orthorhombic BaCu2SiSe4 in I222, uniaxially strained by +1.6% along [100] by HSE06 hybrid DFT -> calculated energy band gap 1.71 eV [experiment: unstrained BaCu2SiSe4 (trigonal): band gap 2.62 eV (single crystal)]
Ca2Au4Zn3Ga in P-4m2 by TASK -> calculated energy band gap 0.00 eV
orthorhombic AgO2F in C2221 by HSE06+D3(BJ) (remark: doubtful) -> calculated energy band gap 0.30 eV
monoclinic CuHg2GaSe3S in Cm, ordered, space group Cm, 67% unlike pairs by DFT-LDA -> calculated energy band gap 0.00 eV
Na4CdAs2 in R-3m, +1.2% biaxial strain in the (0001) plane by HSE06 hybrid DFT -> calculated energy band gap 1.02 eV
orthorhombic Pb3Zn2Se2Te3 in Imm2 by AM05 -> calculated energy band gap 0.16 eV
orthorhombic WNi2 in Cmcm, (001)-plane biaxial strain: -2% by MS-PBEl -> calculated energy band gap 0.00 eV
rhombohedral RuCoNi2Si8 in R-3m, P = 6 GPa by HSE06 hybrid DFT -> calculated energy band gap 0.00 eV
Au2GeSe3 in P31m by DFT (PBEsol) -> calculated energy band gap 0.00 eV
orthorhombic Nb11Cr in Cmmm by HSE12s -> calculated energy band gap 0.00 eV
1T-NbTe2 in P-3m1, -2.4% uniaxial strain along [11-20] by TASK -> calculated energy band gap 0.00 eV [experiment: unstrained NbTe2 (phase not stated): band gap 0 eV (metallic, no gap)]
3R-Nb2CS2, +1.6% strain along [11-20], no Poisson relaxation by PBEsol+DMFT -> calculated energy band gap 0.00 eV [experiment: unstrained Nb2CS2 (MXene): band gap 0 eV (a metal, no gap)]
PtCoO2 delafossite, under +2.25% shear between [1-100] and [0001] by HSE06 hybrid DFT -> calculated energy band gap 0.00 eV [experiment: unstrained PtCoO2 (delafossite 3R, R-3m): band gap 0 eV (metallic, no gap)]
HfCr2N in Amm2 by HSE06 hybrid DFT (remark: doubtful) -> calculated energy band gap 0.00 eV
tetragonal MnFeS2 in P-4m2 by TM (remark: doubtful) -> calculated energy band gap 0.00 eV
tetragonal SrO2 in I4/mmm, +2% strain along [100], no Poisson relaxation by r2SCANh -> calculated energy band gap 4.22 eV
trigonal Rb2CuCrCl6 in P-3m1, parallel spins by HSE06 hybrid DFT -> calculated energy band gap 2.18 eV
tetragonal Rb2CaMgSb2 in P-4m2 by HSE06 hybrid DFT -> calculated energy band gap 1.77 eV
hexagonal ZrO, (0001)-plane biaxial strain: +1% by BLYP -> calculated energy band gap 0.00 eV
orthorhombic Pt2NiCu9 in Cmmm, (001)-plane biaxial strain: +4.5% by HSE06 hybrid DFT -> calculated energy band gap 0.00 eV
chalcopyrite ZnSnP2 in I-42d, +2% biaxial strain in the (001) plane, other dimensions held by GLLB-SC -> calculated energy band gap 1.30 eV [experiment: unstrained ZnSnP2 (I-42d): band gap 1.68 eV]
tetragonal Mn2PtIn3 in P4/mmm, in the Mn2NiIn3 lattice by SOGGA -> calculated energy band gap 0.00 eV
hexagonal HfN in P63/mmc, -2.25% strain along [0001], no Poisson relaxation by DFT-LDA -> calculated energy band gap 0.00 eV [experiment: unstrained HfN (Fm-3m): band gap 0 eV (a metal, no gap)]
In6AlSb7 in R3m, +0.75% uniaxial strain along [1-100] by r2SCAN meta-GGA -> calculated energy band gap 0.18 eV